Ca3GeAs in Pm-3m, #221; GGA-PBEsol (remark: without LO-TO splitting); highest phonon wavenumber at q = 0 (without LO–TO splitting): 316 cm^-1
brucite MgH2O2, +0.5% uniaxial strain along [11-20]; PBE+D3(BJ); ⟨ε⊥⟩: -0.100 %
WC-type MoP, at 8 GPa; GGA-PBEsol; relative volume variation: -3.146 %
hexagonal InGaO3, +0.8% uniaxial strain along [0001]; GGA-PBEsol; average volume per atom: 12 A^3/atom [experiment: unstrained InGaO3 (P63/mmc): volume = 11.42 Å³/atom (diffraction)]
CaRh2P2 in I4/mmm, #139; PET-OMAD-S (machine-learned potential) (remark: without LO-TO splitting); highest phonon wavenumber at q = 0 (without LO–TO splitting): 439 cm^-1
GaB3P4 in P-43m, #215; r2SCAN+D3(BJ); direction-averaged hole mass mh (harmonic mean): 0.241 m_e; alloy formation enthalpy from the F-43m parent compounds BP and GaP: 236.5 meV/atom
CdSc2Se4 in I-4, #82; GGA-PBEsol; bulk modulus K: 22 GPa
InAuPdCu in P3m1, #156; GGA-PBE; ΔHf: -0.1 eV/atom
rock-salt RbCl in Fm-3m, at 0.5 GPa; GGA-PBEsol (remark: doubtful); isotropically averaged linear thermal expansion coefficient (TEC) at 300 K: 32.14 10⁻⁶/K; heat-capacity-weighted average of the mode Grüneisen parameters at 300 K: 1.543 [experiment: RbCl (Fm-3m) at ambient pressure: linear thermal expansion coefficient = 36 10⁻⁶/K (300 K), Grüneisen parameter = 1.45 (300 K)]
Ba2LaSbO6 in R-3; HSE06@PBE; calculated Eg^dir: 6.024 eV
BN in P-6m2, at 1.5 GPa; rev-vdW-DF2; elastic modulus C33: 50.75 GPa; elastic modulus C44: 7.97 GPa; polycrystalline Poisson's ratio ν (Hill average): 0.227 [experiment: BN (cubic, F-43m) at ambient pressure: Poisson's ratio = 0.12 (polycrystal, 298 K)]
HgBe2S3 in P3m1, #156; GLLB-SC; electron effective mass: 0.30 m_e